Calculated properties

crystal	space group	theory	remark	V/N [Å³ per atom]	experiment
Ta₄Pt₄SiGe₃	#6	PBEsol	-	16	-
Mo₅Se₉Te	#8	rev-vdW-DF2	-	21	-
Y₃GaS₆	#36	r²SCAN	-	23	-
PbZrF6	Fm-3m	SevenNet-0+D3(BJ) (machine-learned potential)	-	22	-
FeCo₄Pt₆Cu	#25	HSE06	doubtful: the cell isn't fully relaxed	14	-
Ca₄MgTe₃S₂	#44	mBEEF	-	28	-
Zn8N4HF3	C222	HSE06	-	11	-
antifluorite dimagnesium carbide	-	SG4	-	13	-
LaRhGa₄Si₂	#123	BEEF-vdW	-	19	-
AuGaTe₂	#72	PET-OMAD-S+D3(BJ) (machine-learned potential)	doubtful: it relaxed to a cell whose proportions differ from the given one's by over 8%	25	-
Ca5ZnIn4	P4/mmm	PBEsol	-	27	-
V₂AuS₄	#44	PET-MAD-S 1.6 (machine-learned potential)	-	19	-
BeP2	P21/c	r²SCAN+D3(BJ)-ATM	-	16	-
Hf₃TiAs₄	#156	r²SCAN	-	19	-
ScSbO₃	#160	MACE-MPA-0+D3(BJ) (machine-learned potential)	-	15	-
Rb₂LiRhBr₆	#164	HSE06	-	31	-
V₆GaRh	#200	r²SCAN	-	13	-
Sc₃AgIn₂	#164	PBEsol	-	21	-
YInSe3	Cm	rev-vdW-DF2	-	29	-
Ti₂In₂N	#166	PBEsol	-	16	-
Ba₄Ru₄AsP₃F₄	#107	PET-MAD-S 1.6 (machine-learned potential)	-	20	-
Ti₄MnBi₂	#140	PBEsol	-	19	-
Na2CO3	P63/mmc	PBEsol	-	12	Na2CO3 (C2/m): volume 11.52 Å³/atom (diffraction)
NiVO₄	#15	PBEsol	-	11	-
Cu₂Ni₃Ge₂	#166	MACE-MPA-0 (machine-learned potential)	-	13	-
ScVO3	R-3	PET-OMat-S (machine-learned potential)	-	11	-
Cs₃RbF₈	#71	r²SCAN+SOC	-	20	-
La₅CoAu₂	#55	r²SCAN+rVV10	-	28	-
CeRuAsO	P4/nmm	PBEsol	-	16	-
TaV₅CrGa	#25	r²SCAN	-	14	-
Cu₃AgZn₂Ge₂Se₈	#5	PET-OMat-S (machine-learned potential)	-	23	-
AlIn2GaSe2S2	Cm	SCAN+rVV10	-	24	-